Computed values

SevenNet-l3i5+D3(BJ) (machine-learned potential) run on tetragonal O6 Pb2 Sn1 Ti1 [P4/mmm] finished: lowest optical phonon at the zone centre (negative if imaginary) = -173.1 cm⁻¹
GGA-PBEsol run on AgLiCl2 [R-3m], +0.5% uniaxial strain along [0001] finished: volume = 19 Å³ per atom
r2SCAN0 run on stishovite (SiO2) [P42/mnm] finished: calculated band gap = 8.9 eV; vs lab value: optical gap = 8.75 eV (single crystal, 290 K, optical absorption threshold)
r²SCAN run on WTaIrPt [Pmm2] finished: formation energy = -0.4 eV per atom